First-principles data

crystal, symmetry, expt., method, remark, atomic volume [Å^3/atom]
cubic CsSnCl₃, "Pm3̄m, No. 221", volume = 33.35 Å³/atom (diffraction), LDA, -, 31.8
Pb₄(BO₃)₂(SO₄), "P2₁/c, No. 14", "volume = 14.55 Å³/atom (294 K, diffraction)", BLYP, it relaxed far from the starting structure, 16.4
Nd₁₀OSe₁₄, "I4₁/acd, No. 142", "volume = 25.10 Å³/atom (293 K, diffraction)", vdW-DF-cx, -, 24.9
C15 NbCr₂, -, volume = 14.13 Å³/atom (diffraction), r2SCAN, -, 13.8
C49 ZrSi₂, -, volume = 16.71 Å³/atom (diffraction), LDA, -, 16.0
CsDyZnTe3, Cmcm, "volume = 35.46 Å³/atom (153 K, diffraction)", MS2, -, 36.1
CsSnI3, Pnma, "volume = 43.59 Å³/atom (300 K, diffraction)", revPBE+D3, it relaxed far from the starting structure, 46.5
PbAlO(BO3), Pnma, volume = 11.33 Å³/atom (diffraction), MS2, -, 11.5